r2SCAN+rVV10 gives KAgZrS3 in Cmcm a volume of 22.5 Å³ per atom.
r²SCAN predicts that Ba3IrN3 in P63/m has an energy of formation of -0.62 eV per atom.
r²SCAN gives La5Mo2O12 in C2/m a shear modulus of 58 GPa and a Young's modulus of 154 GPa.
r²SCAN gives Mo3Al2N in P4132 a net moment of 0.00 μB per atom.
the study of a defect in HSE06 (on r2SCAN+rVV10's structures) gives Nb on Zr's site in CsZr2I9 in P2/c a dopant donor level below the conduction-band bottom, by HSE06 of 1.64 eV, a defect's acceptor level by HSE06, above the valence-band top of 2.17 eV and a defect's deepest level by HSE06, from the nearer band edge of 0.89 eV.
r²SCAN predicts that the (101) surface of Sc4Te4Se in C2/m has a surface energy of 0.39 J/m².
GGA-PBEsol gives a (110) slab of Li2RhGa in F-43m a surface energy of 1.16 J/m².
r2SCAN+rVV10 predicts that LaSc2O4 in Cmcm has a bulk modulus of 175 GPa.
r²SCAN predicts that a (221) slab of Zr3Al2N in P4132 has a surface energy of 1.84 J/m².
r2SCAN+rVV10 gives Ag13Ga2 in P-1 an energy of formation of 0.00 eV per atom.
HSE06 with spin-orbit coupling where it matters, over all directions predicts that Cd2BeO3 in Cmc21 has a mean electron mass of 0.30 electron masses.
r²SCAN predicts that NaNiPt2O6 in C2/m has a shear modulus of 37 GPa and a Young's modulus of 94 GPa.
r²SCAN gives CaPd5Ge2 in Immm a shear modulus of 44 GPa and a Young's modulus of 117 GPa.
r2SCAN+rVV10 predicts that a (010) slab of Hg6Si2O7 in C2/m has an ionization potential of 5.83 eV.
PBE0 gives Ga(IO3)3 in P63 a band gap by PBE0 of 5.66 eV. Experiment gives Ga(IO3)3 (P63) an optical gap of 3.94 eV (at an unstated temperature, by optical measurement).
r2SCAN+U gives La2FeGaO6 in P21/c a net moment of 0.00 μB per atom.